At the DFT-r2SCAN level, Ga<sub>3</sub>BP<sub>3</sub>Bi (Amm2) (remark: doubtful) shows an ε<sub>s</sub> of 14.
According to r²SCAN+D3(BJ)-ATM, ordered LiAl<sub>0.5</sub>Ga<sub>0.5</sub>S<sub>1.5</sub>Se<sub>0.5</sub> (P1) has an ε<sub>s</sub> of 7.
At the DFT-r2SCAN level, In<sub>2</sub>STe<sub>2</sub> (Cc) shows an ε<sub>s</sub> of 12.
At the DFT-PBEsol level, SrIn<sub>2</sub>O<sub>4</sub> (Pnma) (biaxial ε<sub>∥</sub> = -0.8%, (001) plane) shows an ε<sub>s</sub> of 14. As measured, unstrained SrIn2O4 (Pnma) has a static permittivity of 12.3 (polycrystal, 96.5% dense, microwave dielectric measurement).
According to DFT-r2SCAN, NaMg<sub>2</sub>AlS<sub>4</sub> (I-42m) (biaxial ε<sub>∥</sub> = +1.2%, (100) plane) has an ε<sub>s</sub> of 6.
At the DFT-PBEsol level, Ba5SSe4 (Immm) (+1.6% uniaxial strain along [010]) shows an ε<sub>s</sub> of 15.
At the r²SCAN+D3(BJ) level, Li2NaTaS4 (P-42m) shows an ε<sub>s</sub> of 4.
At the DFT-PBEsol level, MgZnCuInS4 (I-4) (+4.5% shear strain between [001] and [110]) (remark: doubtful) shows an ε<sub>s</sub> of 10.
At the DFT-r2SCAN level, CaCu<sub>2</sub>SiS<sub>4</sub> (I-42m) ([100] axis strained by +1.6%, remaining dimensions unchanged) shows an ε<sub>s</sub> of 10.
According to DFT-PBEsol, ordered Cs<sub>1.5</sub>K<sub>0.5</sub>AuAs<sub>0.5</sub>P<sub>0.5</sub> (Pm) (remark: doubtful) has an ε<sub>s</sub> of 14.
According to DFT-PBEsol, Li<sub>2</sub>CuPS<sub>4</sub> (I-4) has an ε<sub>s</sub> of 8.
At the DFT-PBEsol level, Cs<sub>2</sub>PdF<sub>6</sub> (P-3m1) shows an ε<sub>s</sub> of 7.
At the DFT-r2SCAN level, HgSiF<sub>6</sub> (R-3) shows an ε<sub>s</sub> of 7.
According to DFT-PBEsol, Cu<sub>2</sub>ScAlCl<sub>8</sub> (C2) (remark: doubtful: it relaxed to a cell whose proportions differ from the given one's by over 8%) has an ε<sub>s</sub> of 5.
At the DFT-r2SCAN level, ZnAlBO<sub>4</sub> (I-4) (biaxial ε<sub>∥</sub> = +0.8%, (001) plane) shows an ε<sub>s</sub> of 7.
According to DFT-PBEsol, LiAgPb2I6 (R3) has an ε<sub>s</sub> of 18.
At the r²SCAN+D4 level, BaCdCO<sub>3</sub>F<sub>2</sub> (P6<sub>3</sub>/m) (at the lattice parameters of BaZnCO<sub>3</sub>F<sub>2</sub>) shows an ε<sub>s</sub> of 11.
According to DFT-PBEsol, Na<sub>2</sub>Li<sub>2</sub>HfO<sub>4</sub> (C2/m) has an ε<sub>s</sub> of 11.
According to DFT-r2SCAN, Mg<sub>2</sub>HfGe<sub>3</sub>O<sub>10</sub> (Cm) has an ε<sub>s</sub> of 12.
At the DFT-PBEsol level, PbCd5S6 (R3) shows an ε<sub>s</sub> of 11.
At the DFT-r2SCAN level, Na<sub>2</sub>TlBiI<sub>4</sub>Br<sub>2</sub> (P1) shows an ε<sub>s</sub> of 13.
At the GAM level, AgAlO<sub>2</sub> (P6<sub>3</sub>/mmc) (biaxial ε<sub>∥</sub> = +1.5%, (11-20) plane) shows an ε<sub>s</sub> of 11.
According to DFT-PBEsol, Cs2HgSnTe4 (I-42m) (remark: doubtful) has an ε<sub>s</sub> of 12.
According to DFT-PBEsol, SiS2 (P3221) (at 4.5 GPa) has an ε<sub>s</sub> of 10.